Calculated properties

MgMnGe (P4/nmm) by DFT-PBE → a-axis lattice constant 3.883 angstrom, c-axis length 6.511 angstrom, density 5.137 g/cm^3, mean nearest-neighbour (NN) spacing 2.592 angstrom, distance from manganese to the closest atom in its first coordination shell 2.488 angstrom, largest Mn–ligand distance in the first coordination shell 2.902 angstrom [experiment: a = 3.949 Å (powder, neutron diffraction at low temperature)]
Sb2TaReO8 (I-4) by DFT-PBE → a-axis lattice constant 5.290 angstrom, c-axis length 11.34 angstrom, density 7.729 g/cm^3, mean nearest-neighbour (NN) spacing 1.961 angstrom
HfSi2N4 (Cc), at 4 GPa by DFT-PBEsol → a-axis lattice constant 6.155 angstrom, length of lattice vector b 9.526 angstrom, c-axis length 5.654 angstrom, density 6.644 g/cm^3, mean nearest-neighbour (NN) spacing 1.755 angstrom, distance from nitrogen to the closest atom in its first coordination shell 1.663 angstrom
orthorhombic V2PBr (Amm2, no. 38), external pressure of 5 GPa by DFT-PBE → a-axis lattice constant 6.581 angstrom, length of lattice vector b 3.241 angstrom, c-axis length 5.851 angstrom, density 5.662 g/cm^3, mean nearest-neighbour (NN) spacing 2.384 angstrom, distance from phosphorus to the closest atom in its first coordination shell 2.294 angstrom